{"formula": "GaBi", "sg": "P4/nmm", "xc": "DFT-PBE", "volume [Å³/atom]": 28}
{"formula": "ordered Al0.5In0.5P", "sg": "P-4m2", "xc": "DFT-PBE", "volume [Å³/atom]": 23}
{"formula": "spinel CdIn2O4", "sg": "Fd-3m", "xc": "MACE-MPA-0 (machine-learned potential)", "volume [Å³/atom]": 14, "expt.": "volume = 13.75 Å³/atom (diffraction)"}
{"formula": "NbVCO", "sg": "R3m", "xc": "MACE-MPA-0 (machine-learned potential)", "remark": "doubtful: it relaxed to a cell whose proportions differ from the given one's by over 8%", "volume [Å³/atom]": 13}